First-principles data

Q: What does PBEsol give for Rb2InBr5 [P4/mmm]?
A: The V/N is 38.0 Å3/atom.

Q: What does MACE-MPA-0 (machine-learned potential) give for tetragonal Pd₂Ni₂GeTi [#99]?
A: The V/N is 14.2 Å3/atom.

Q: What does HSE06 give for orthorhombic yttrium scandium nitride YSc₂N₃ [#63]?
A: The V/N is 14.5 Å3/atom.

Q: What does PBEsol give for tetragonal ordered Sc₂Te₀.₂₅S₀.₇₅ [#107]?
A: The V/N is 21.1 Å3/atom.

Task: estimate the LDA result for monoclinic SiTeS [#5].
Answer: V/N 27.8 Å3/atom

Task: estimate the r2SCAN result for cubic Zr₄As₃N [#221].
Answer: V/N 18.5 Å3/atom

Task: estimate the PET-OMat-S+D3(BJ) (machine-learned potential) result for Mg4BeZnS4Se2 [Amm2].
Answer: V/N 17.2 Å3/atom

Task: estimate the MACE-MPA-0 (machine-learned potential) result for Sr3SiO [Pnma].
Answer: V/N 25.6 Å3/atom
Experimentally, it has a volume of 25.54 Å³/atom (diffraction).

Q: What does PBEsol give for monoclinic yttrium disulfide (YS₂) [#14]?
A: The V/N is 19.3 Å3/atom.

Q: What does PBEsol give for Ba5Ta4O15 [P-3m1]?
A: The V/N is 14.1 Å3/atom.
In experiments on it, the volume is 14.23 Å³/atom (diffraction).

Task: estimate the r2SCAN result for monoclinic W₂V₂BC₃ [#8].
Answer: V/N 9.6 Å3/atom

Task: estimate the PET-MAD-S 1.6 (machine-learned potential) result for orthorhombic GaIn₃As₂Sb₂ [#42].
Answer: V/N 30.0 Å3/atom